Computed values

We ran optB86b-vdW on a niobium substitutional on tantalum (Nb_Ta) (site 2 of 2) in 6R-TaS2 (1-in-8 replacement) and found that its average DOS within approximately ±0.4 eV of the Fermi level is 0.533 states/eV per atom.
When a neutral chromium vacancy (V_Cr) in CrPd2Au [No. 123] (32 atoms/cell) is calculated with BEEF-vdW, the average DOS within approximately ±0.4 eV of the Fermi level is 0.995 states/eV per atom, the degree of spin polarisation around EF is 54.18 %, the net magnetic moment of the simulation cell (spin only) is 24.6 Bohr magnetons and the largest local magnetic moment (spin contribution) is 3.441 Bohr magnetons.
We ran GAM on Ta2PtAl3 [No. 166] and found that its average DOS within approximately ±0.4 eV of the Fermi level is 0.474 states/eV per atom.
When Pt3Sn4 [No. 166] is calculated with optB88-vdW, the average DOS within approximately ±0.4 eV of the Fermi level is 0.333 states/eV per atom.
When Cd substituting for Ca in CaPd3Au2 [P6/mmm] (1 in 6) is calculated with DFT-HSE06, the average DOS within approximately ±0.4 eV of the Fermi level is 0.344 states/eV per atom.
When PdCoGe [P4/nmm] is calculated with DFT-r2SCAN, the average DOS within approximately ±0.4 eV of the Fermi level is 0.605 states/eV per atom, the degree of spin polarisation around EF is -70.19 % and the largest local magnetic moment (spin contribution) is 1.038 Bohr magnetons.
When Au14CuGe [No. 38] is calculated with DFT (LDA), the average DOS within approximately ±0.4 eV of the Fermi level is 0.319 states/eV per atom.
When a phosphorus substitutional on silicon (P_Si) (site 4 of 5) in Mo2Si5C7 [No. 160] (dopant: P, 5%) is calculated with DFT-PBEsol, the average DOS within approximately ±0.4 eV of the Fermi level is 0.256 states/eV per atom.
When Ti6CuRhPt4 [No. 139] is calculated with DFT-PBEsol, the average DOS within approximately ±0.4 eV of the Fermi level is 1.015 states/eV per atom, the Hill shear modulus is 77.67 GPa, the E_Hill is 206.6 GPa, the maximum phonon frequency at Γ (simulation cell) is 309.1 cm^-1, the enthalpy of mixing ΔH_mix from the P4/mmm end members Ti3RhPt2 and Ti3CuPt2 is -8.458 meV per atom and the Voigt-Reuss-Hill Poisson ratio ν_VRH is 0.330.
When a neutral Ca-on-Sr antisite (site 2 of 2) in Sr3Ca4Zn [P4/mmm] (32-atom cell) is calculated with r2SCAN+D3(BJ)-ATM, the average DOS within approximately ±0.4 eV of the Fermi level is 1.085 states/eV per atom.
We ran DFT-PBEsol on Au substituting for Pd in Ba4Pd3 [I-43d] (1 in 12) and found that its average DOS within approximately ±0.4 eV of the Fermi level is 0.555 states/eV per atom.
When a neutral barium vacancy (V_Ba) in ordered BaIn0.5Ga3.5 [No. 115] (30 atoms/cell) is calculated with DFT-r2SCAN, the average DOS within approximately ±0.4 eV of the Fermi level is 0.292 states/eV per atom.
We ran BEEF-vdW on a neutral gallium interstitial (Ga_i) in La2IrPt3Ga4 [No. 115] (30 atoms/cell) and found that its average DOS within approximately ±0.4 eV of the Fermi level is 0.525 states/eV per atom.
When a neutral tellurium vacancy (V_Te) (site 3 of 3) in a sheet of Ta2Te3 (30 atoms/cell) is calculated with DFT-HSE06, the average DOS within approximately ±0.4 eV of the Fermi level is 0.282 states/eV per atom.
When a selenium substitutional on copper (Se_Cu) in Ca2CuO3 [No. 71] (1-in-5 replacement) is calculated with optPBE-vdW, the average DOS within approximately ±0.4 eV of the Fermi level is 0.122 states/eV per atom.
We ran MS1 on a neutral argon interstitial defect (Ar_i) in La3Ru2 [No. 167] (30 atoms/cell) (remark: doubtful: the cells may differ in a second way, such as a distortion that only some of them made, so their differences needn't come from the stated change) and found that its average DOS within approximately ±0.4 eV of the Fermi level is 0.575 states/eV per atom.
We ran AM05 on a neutral nickel antisite on the magnesium site (Ni_Mg) (next to 10 Mg, 1 Ni and 1 Sn) in Mg14NiSn [No. 187] (32 atoms/cell) and found that its average DOS within approximately ±0.4 eV of the Fermi level is 0.393 states/eV per atom.
We ran DFT-r2SCAN on a tantalum substitutional on niobium (Ta_Nb) in Cs2NbBr2I4 [No. 139] (1-in-4 replacement) and found that its average DOS within approximately ±0.4 eV of the Fermi level is 0.759 states/eV per atom.
We ran optB88-vdW on D022 NbAl3 [I4/mmm] and found that its average DOS within approximately ±0.4 eV of the Fermi level is 0.178 states/eV per atom.
When FePbO3 [No. 148] is calculated with DFT-r2SCAN, the average DOS within approximately ±0.4 eV of the Fermi level is 0.290 states/eV per atom, the degree of spin polarisation around EF is 86.02 % and the largest local magnetic moment (spin contribution) is 3.401 Bohr magnetons. In experiments on FePbO3 (charge-ordered orthorhombic perovskite superstructure, Cmcm), the ordered moment is 3.8 μB (for Fe, 2 K, neutron powder diffraction).
When Co4PtNi [No. 25] is calculated with DFT-r2SCAN, the average DOS within approximately ±0.4 eV of the Fermi level is 0.896 states/eV per atom, the degree of spin polarisation around EF is -67.82 % and the largest local magnetic moment (spin contribution) is 1.959 Bohr magnetons.
We ran DFT-PBEsol on an aluminum substitutional on germanium (Al_Ge) (9-fold site) in Sc3Pd2Ge4 [No. 12] (1-in-12 replacement) and found that its average DOS within approximately ±0.4 eV of the Fermi level is 0.470 states/eV per atom.
We ran WC on Ta3B4 [No. 71] and found that its average DOS within approximately ±0.4 eV of the Fermi level is 0.271 states/eV per atom.
When WMo2Al [No. 131] is calculated with AM05, the average DOS within approximately ±0.4 eV of the Fermi level is 0.425 states/eV per atom.
We ran N12 on a platinum substitutional on iron (Pt_Fe) in D019 Fe3Ga (dopant: Pt, 8.33%) and found that its average DOS within approximately ±0.4 eV of the Fermi level is 0.801 states/eV per atom, its degree of spin polarisation around EF is -33.99 %, its net magnetic moment of the simulation cell (spin only) is 24.51 Bohr magnetons and its largest local magnetic moment (spin contribution) is 2.303 Bohr magnetons.
When a scandium substitutional on titanium (Sc_Ti) in Ti2Ir6B [No. 225] (1-in-8 replacement) is calculated with optB88-vdW, the average DOS within approximately ±0.4 eV of the Fermi level is 0.370 states/eV per atom.
When a lead substitutional on indium (Pb_In) in Heusler CeAg2In (1-in-8 replacement) is calculated with DFT-PBEsol, the average DOS within approximately ±0.4 eV of the Fermi level is 2.298 states/eV per atom, the degree of spin polarisation around EF is 57.32 %, the net magnetic moment of the simulation cell (spin only) is 5.962 Bohr magnetons and the largest local magnetic moment (spin contribution) is 0.687 Bohr magnetons.
When a nitrogen substitutional on oxygen (N_O) in Ni3AuO [No. 221] (1-in-7 replacement) is calculated with DFT-HSE06, the average DOS within approximately ±0.4 eV of the Fermi level is 0.377 states/eV per atom.
We ran DFT-r2SCAN on CoNi2CuAl4 [No. 166] and found that its average DOS within approximately ±0.4 eV of the Fermi level is 0.360 states/eV per atom.
We ran DFT (LDA) on Sc6RuSe2 [P-62m] and found that its average DOS within approximately ±0.4 eV of the Fermi level is 1.014 states/eV per atom.
We ran DFT-HSE06 on Re substituting for Pt (10-fold site) in Pt3Ge2 [Cmcm] (5.56% Re) and found that its average DOS within approximately ±0.4 eV of the Fermi level is 0.306 states/eV per atom.
We ran r2SCAN+SOC on a neutral tellurium interstitial (Te_i) in Hf3PTe3 [No. 11] (28 atoms/cell) and found that its average DOS within approximately ±0.4 eV of the Fermi level is 0.351 states/eV per atom.